{"compound": "half-Heusler lithium zinc nitride", "method": "r2SCAN+rVV10", "calculated VBM–CBM gap [eV]": 1.07, "observed": "band gap = 1.91 eV (at an unstated temperature)"}
{"compound": "GaBP2", "space_group": "P3m1", "system": "at 3 GPa", "method": "DFT-PBEsol", "volume per atom [Å³ per atom]": 15.2}
{"compound": "Li", "space_group": "Im-3m", "system": "-0.75% biaxial strain in the (111) plane", "method": "DFT-PBE", "bulk resistivity × MFP, basal plane [10⁻¹⁶ Ω m²]": 9.335, "ρ_0 × λ (∥ c) [10⁻¹⁶ Ω m²]": 9.393}
{"compound": "CdIn2 intermetallic", "space_group": "Fm-3m, No. 225", "method": "PET-OMAD-S (machine-learned potential)", "bulk modulus B [GPa]": 39}
{"compound": "Na4IBr3", "space_group": "Pm-3m, No. 221", "method": "DFT (LDA)", "hole effective mass (harmonic mean over directions) [mₑ]": 0.782, "arithmetic mean of the Voigt and Reuss shear moduli [GPa]": 13.14, "Young's modulus (Voigt–Reuss–Hill average) [GPa]": 33.57, "highest Γ-point phonon frequency of the simulation cell [1/cm]": 207.2, "formation energy referenced to the Fm-3m phases of NaI and NaBr [meV per atom]": 19.64, "ν_VRH": 0.277}
{"compound": "rock-salt BaS", "space_group": "Fm-3m", "system": "-1% biaxial strain in the (001) plane", "method": "DFT-PBEsol", "calculated VBM–CBM gap [eV]": 1.98, "observed": "unstrained BaS (rock salt, Fm-3m): band gap = 3.8 eV (indirect)"}
{"compound": "zinc-blende boron nitride", "system": "+1% biaxial strain in the (111) plane", "method": "DFT-PBEsol", "ν_VRH": 0.112, "speed of sound (longitudinal, polycrystalline) [km s⁻¹]": 15.82, "aggregate shear-wave velocity V_S [km s⁻¹]": 10.46, "Debye temperature Θ_D from the average sound velocity [K]": 1878, "observed": "BN (cubic, F-43m): Poisson's ratio = 0.121 (298 K, isotropic aggregate average from single-crystal elastic constants); unstrained BN (zinc blende, F-43m): longitudinal speed of sound = 16420 m/s (average calculated from measured elastic moduli), transverse speed of sound = 10780 m/s, or 10.78 km/s (average calculated from measured elastic moduli); unstrained BN (zincblende, F-43m): Debye temperature = 1700 K"}
{"compound": "K3NaCl4", "space_group": "Pm-3m", "method": "LAK", "remark": "doubtful: it includes the strain energy of another functional's geometry", "formation energy referenced to the Fm-3m phases of NaCl and KCl [meV per atom]": 39.35}
{"compound": "BeZnS2", "space_group": "P-4m2", "system": "-2.4% uniaxial strain along [001]", "method": "DFT-PBEsol", "calculated smallest direct gap [eV]": 2.985}
{"compound": "cubic Laves phase ZrW2", "system": "+1% biaxial strain in the (110) plane", "method": "EAM (force field)", "elastic strain energy [meV per atom]": 4.250, "mean in-plane stress σ_∥ (positive = tensile) [GPa]": 3.638}
{"compound": "gray tin (elemental tin)", "system": "+2.25% biaxial strain in the (110) plane", "method": "PW91", "volume per atom [Å³ per atom]": 38.0, "observed": "unstrained Sn (Fd-3m): volume = 34.19 Å³/atom (diffraction)"}
{"compound": "CdIn intermetallic", "space_group": "Fd-3m, No. 227", "method": "DFT-PBEsol", "calculated VBM–CBM gap [eV]": 0.00}
{"compound": "cadmium mercury selenide (CdHgSe2)", "space_group": "P-4m2, No. 115", "method": "PET-OMAD-S (machine-learned potential)", "second-order elastic constant C44 [GPa]": 21.74, "ν_VRH": 0.369, "speed of sound (longitudinal, polycrystalline) [km s⁻¹]": 3.194, "aggregate shear-wave velocity V_S [km s⁻¹]": 1.454, "Debye temperature Θ_D from the average sound velocity [K]": 159.8}
{"compound": "sodium indium selenide (NaInSe2)", "space_group": "R-3m, No. 166", "method": "PET-OMAD-S (machine-learned potential)", "volume per atom [Å³ per atom]": 23.8, "observed": "volume = 23.79 Å³/atom (diffraction)"}
{"compound": "hcp titanium", "system": "-1.2% biaxial strain in the (0001) plane", "method": "DFT (r2SCAN)", "volume per atom [Å³ per atom]": 17.1, "observed": "unstrained Ti (P63/mmc): volume = 17.66 Å³/atom (diffraction)"}
{"compound": "metallic silver (Ag)", "system": "-1.5% biaxial strain in the (001) plane", "method": "EAM (force field)", "elastic strain energy [meV per atom]": 2.087, "mean in-plane stress σ_∥ (positive = tensile) [GPa]": -1.364}